Calculated properties

In experiments on GeSe (Pnma), the volume is 22.57 Å³/atom (diffraction). Calculations on rock salt GeSe with MS2 yield an atomic volume of 21.6 Å^3/atom.

Calculations on CaMgBiF in No. 129 with PET-MAD-S 1.6 (machine-learned potential) yield an atomic volume of 22.3 Å^3/atom.

With SevenNet-l3i5 (machine-learned potential), we obtain for cubic Mn3Ga in No. 225 ((001)-plane biaxial strain: -1%) (remark: not the ground state) an atomic volume of 11.9 Å^3/atom.

Calculations on CuIn2Al3O8 in Cm with MACE-MPA-0 (machine-learned potential) yield an atomic volume of 11.4 Å^3/atom.

Calculations on GaB2P3 in No. 156 with DFT (LDA) yield an atomic volume of 14.0 Å^3/atom.

With DFT-r2SCAN, we obtain for HfZrO4 in No. 115 an atomic volume of 11.1 Å^3/atom.

Calculations on CdHgSe2 in No. 115 with PET-OMat-S (machine-learned potential) yield an atomic volume of 30.4 Å^3/atom.

With DFT-r2SCAN, we obtain for Hf2ZrO6 in No. 139 (under 12 GPa) an atomic volume of 10.3 Å^3/atom.

With DFT-PBEsol, we obtain for Fe9PtPdNi in No. 38 an atomic volume of 11.9 Å^3/atom.

In the lab, unstrained La2O3 (Ia-3) shows a volume of 18.62 Å³/atom (diffraction). With revPBE, we obtain for A-La2O3 ((0001)-plane biaxial strain: -1.5%) an atomic volume of 16.8 Å^3/atom.

Calculations on Ge2Al2S5 in P-3m1 with rVV10 yield an atomic volume of 19.7 Å^3/atom.

Calculations on In2Ga2PSb3 in No. 38 ((001)-plane biaxial strain: +0.8%) with PET-OMat-S (machine-learned potential) yield an atomic volume of 30.9 Å^3/atom.

With DFT-PBEsol, we obtain for Pb2SiC2 in No. 160 an atomic volume of 18.6 Å^3/atom.

Calculations on Cs2NaLaCl6 in P4/mmm (at 6 GPa) with MACE-MPA-0 (machine-learned potential) yield an atomic volume of 28.7 Å^3/atom.

As measured, unstrained LaCuOSe (P4/nmm) has a volume of 18.19 Å³/atom (diffraction). Calculations on LaCuOSe in No. 129 ((110)-plane biaxial strain: -0.5%) with PET-MAD-S 1.6 (machine-learned potential) yield an atomic volume of 18.0 Å^3/atom.

With PET-OMat-S (machine-learned potential), we obtain for MnPtTe2 in P-3m1 an atomic volume of 22.2 Å^3/atom.

Calculations on CePd2Ga2 in No. 129 with DFT-PBEsol yield an atomic volume of 18.4 Å^3/atom.

In experiments on Pt (Fm-3m), the volume is 15.09 Å³/atom (diffraction). Calculations on Pt in No. 225 with DFT-r2SCAN yield an atomic volume of 15.4 Å^3/atom.

With PET-MAD-S 1.6 (machine-learned potential), we obtain for AgCuIn2S4 in I-4 an atomic volume of 22.8 Å^3/atom.

Calculations on In3AlSb4 in R3m with DFT-PBEsol yield an atomic volume of 33.3 Å^3/atom.

With MEAM (force field), we obtain for MnFe2Ni9 in Cmmm (at 6 GPa) an atomic volume of 10.9 Å^3/atom.

When MoO2 (P21/c) is measured, the volume is 10.83 Å³/atom (diffraction). Calculations on MoO2 in I41/amd with r2SCAN+D3(BJ) yield an atomic volume of 12.9 Å^3/atom.

Calculations on InGa3Al2N6 in No. 8 (-1% [100] uniaxial strain) with MACE-MPA-0 (machine-learned potential) yield an atomic volume of 11.9 Å^3/atom.

When unstrained Ca2SiO4 (Pnma) is measured, the volume is 13.81 Å³/atom (diffraction). With CHGNet 0.3.0 (machine-learned potential), we obtain for calcio-olivine (Ca2SiO4) ((001)-plane biaxial strain: -3%) an atomic volume of 13.6 Å^3/atom.

Experiment gives unstrained AlH3 (Pnnm) a volume of 9.52 Å³/atom (293 K, diffraction). With RPBE, we obtain for AlH3 in No. 58 (-1% [100] uniaxial strain) an atomic volume of 9.9 Å^3/atom.

Calculations on W2S3Se in No. 164 ((0001)-plane biaxial strain: +2.4%) with SevenNet-0+D3(BJ) (machine-learned potential) yield an atomic volume of 18.8 Å^3/atom.

Calculations on Li2VNbO6 in R-3 with PET-OMAD-S (machine-learned potential) yield an atomic volume of 9.8 Å^3/atom.

Calculations on Fe3Co2Ni in No. 123 ((001)-plane biaxial strain: -1.2%) with PET-OMat-S (machine-learned potential) yield an atomic volume of 11.4 Å^3/atom.

With DFT-r2SCAN, we obtain for zinc blende SiGe in No. 216 an atomic volume of 21.3 Å^3/atom.

With DFT-PBEsol, we obtain for CuMgS2 in No. 12 an atomic volume of 16.9 Å^3/atom.

Calculations on Cu2LiScF6 in No. 225 (under 6 GPa) with MACE-MPA-0 (machine-learned potential) yield an atomic volume of 11.5 Å^3/atom.

Calculations on ZrWN in No. 156 with DFT-PBE yield an atomic volume of 14.1 Å^3/atom.